orthorhombic ordered Zn0.5Hg0.5Se0.25Te0.75 (Pmm2, orthorhombic)
functional: SevenNet-0 (machine-learned potential)
remark: without LO-TO splitting
highest optical phonon frequency at Γ: 160 cm^-1

zinc-blende InP (F-43m), +0.8% uniaxial strain along [001]
functional: GFN1-xTB (tight binding)
remark: without LO-TO splitting
highest optical phonon frequency at Γ: 332 cm^-1
observed: unstrained InP (zinc blende, F-43m): highest zone-centre phonon 305 cm⁻¹ (single crystal, 300 K, Raman scattering)

trigonal LiBSe2 (P3m1, trigonal), biaxially strained by +1.5% in the (0001) plane
functional: revPBE+D3(BJ)
remark: without LO-TO splitting
highest optical phonon frequency at Γ: 785 cm^-1

rhombohedral Ga7N6As (R3m, rhombohedral)
functional: PET-OMAD-S (machine-learned potential)
remark: without LO-TO splitting
highest optical phonon frequency at Γ: 683 cm^-1

PtTaS4, 2D sheet, biaxial in-plane strain ε = +3%
functional: PET-MAD-S 1.6 (machine-learned potential)
remark: without LO-TO splitting
highest optical phonon frequency at Γ: 324 cm^-1

AlN, +1.6% strain along [0001], no Poisson relaxation
functional: PET-OMat-S (machine-learned potential)
remark: without LO-TO splitting
highest optical phonon frequency at Γ: 691 cm^-1
observed: AlN (F-43m): highest zone-centre phonon 646 cm⁻¹ (film, infrared spectroscopic ellipsometry)

NaCl-type NaI, -4.5% strain along [111], no Poisson relaxation
functional: MACE-MPA-0 (machine-learned potential)
remark: without LO-TO splitting
highest optical phonon frequency at Γ: 112 cm^-1
observed: NaI (Fm-3m): highest zone-centre phonon 115 cm⁻¹ (film, far-infrared transmission)

rhombohedral NbAu3Se3S (R3m, rhombohedral)
functional: GGA-PBE
remark: without LO-TO splitting
highest optical phonon frequency at Γ: 359 cm^-1

orthorhombic TiGe3O8 (Cmmm, orthorhombic)
functional: GGA-PBEsol
remark: without LO-TO splitting
highest optical phonon frequency at Γ: 810 cm^-1

tetragonal ordered Al0.75In0.25 (I4/mmm, tetragonal), biaxially strained by -2% in the (001) plane
functional: GGA-PBEsol
remark: doubtful: the k-mesh, or the interpolation on it, may be too coarse; without LO-TO splitting
highest optical phonon frequency at Γ: 246 cm^-1

tetragonal ordered Hg0.5Zn0.5Te (P-4m2, tetragonal)
functional: revPBE+D3(BJ)
remark: without LO-TO splitting
highest optical phonon frequency at Γ: 184 cm^-1

cubic ordered Ge0.125Si0.875 (P-43m, cubic)
functional: Tersoff (force field)
remark: without LO-TO splitting
highest optical phonon frequency at Γ: 527 cm^-1

monoclinic ordered Cd0.75Zn0.25Se (Pm, monoclinic), under 8 GPa
functional: Stillinger-Weber (force field)
remark: without LO-TO splitting
highest optical phonon frequency at Γ: 342 cm^-1

rhombohedral ordered MgS0.5Se0.5 (R3m, rhombohedral)
functional: GGA-PBEsol
remark: without LO-TO splitting
highest optical phonon frequency at Γ: 339 cm^-1

rhombohedral Ga2S3 (R-3c, rhombohedral), at the lattice parameters of In2S3
functional: GGA-PBE
remark: without LO-TO splitting
highest optical phonon frequency at Γ: 238 cm^-1
observed: unstrained Ga2S3 (Cc): highest zone-centre phonon 407 cm⁻¹ (powder, Raman scattering)

rhombohedral LiSbO3 (R-3, rhombohedral), at the lattice parameters of LiBiO3
functional: r²SCAN
remark: without LO-TO splitting
highest optical phonon frequency at Γ: 614 cm^-1

trigonal SnGe6Pb (P3m1, trigonal)
functional: GFN1-xTB (tight binding)
remark: without LO-TO splitting
highest optical phonon frequency at Γ: 214 cm^-1

rhombohedral Hg7S2Se5 (R3m, rhombohedral)
functional: Stillinger-Weber (force field)
remark: without LO-TO splitting
highest optical phonon frequency at Γ: 338 cm^-1

monoclinic LiO3Cl (P21/m, monoclinic)
functional: PBEsol+D3
remark: doubtful: it relaxed to a cell whose proportions differ from the given one's by over 8%; without LO-TO splitting
highest optical phonon frequency at Γ: 990 cm^-1

monoclinic Al2GaN2P (P21, monoclinic)
functional: PET-OMat-S (machine-learned potential)
remark: without LO-TO splitting
highest optical phonon frequency at Γ: 648 cm^-1

GaSb, biaxially strained by -0.75% in the (110) plane
functional: GGA-PBE
remark: without LO-TO splitting
highest optical phonon frequency at Γ: 213 cm^-1
observed: GaSb (F-43m): highest zone-centre phonon 226 cm⁻¹ (by Raman scattering, on a bulk sample)

Fe2CoPt2Ru3 (Pmm2)
functional: PET-OMat-S (machine-learned potential)
remark: without LO-TO splitting
highest optical phonon frequency at Γ: 220 cm^-1

vacancy-ordered double perovskite Rb2HfCl6 (Fm-3m)
functional: r²SCAN
remark: without LO-TO splitting
highest optical phonon frequency at Γ: 334 cm^-1

elpasolite LaLiCs2Cl6
functional: GGA-PBEsol
remark: without LO-TO splitting
highest optical phonon frequency at Γ: 276 cm^-1

orthorhombic TiCoK2O4 (Pmm2, orthorhombic)
functional: MACE-MPA-0 (machine-learned potential)
remark: without LO-TO splitting
highest optical phonon frequency at Γ: 605 cm^-1

MoSSe, 2D sheet, biaxial in-plane strain ε = +2%
functional: GGA-PBEsol
remark: without LO-TO splitting
highest optical phonon frequency at Γ: 434 cm^-1

cubic ordered In0.75Ga0.25P (P-43m, cubic), -3.6% uniaxial deformation along [110]
functional: PET-OMat-S (machine-learned potential)
remark: without LO-TO splitting
highest optical phonon frequency at Γ: 329 cm^-1

B2NAs (P-4m2), on the lattice of B2NP
functional: GGA-PBE
remark: without LO-TO splitting
highest optical phonon frequency at Γ: 899 cm^-1

GeO2 (I41/amd)
functional: GGA-PBEsol
remark: without LO-TO splitting
highest optical phonon frequency at Γ: 797 cm^-1
observed: GeO2 (rutile, P42/mnm): highest zone-centre phonon 870 cm⁻¹ (single crystal, nonpolarized backscattering Raman)

C15 YIr2 (Fd-3m), -1.5% biaxial strain in the (001) plane
functional: MACE-MPA-0 (machine-learned potential)
remark: without LO-TO splitting
highest optical phonon frequency at Γ: 227 cm^-1

rhombohedral ordered Cd0.5Zn0.5Te (R3m, rhombohedral), biaxially strained by -1% in the (0001) plane
functional: bond-order (force field)
remark: without LO-TO splitting
highest optical phonon frequency at Γ: 228 cm^-1

cubic ordered Al0.75In0.25As (P-43m, cubic), +1% uniaxial deformation along [110]
functional: GGA-PBE
remark: without LO-TO splitting
highest optical phonon frequency at Γ: 351 cm^-1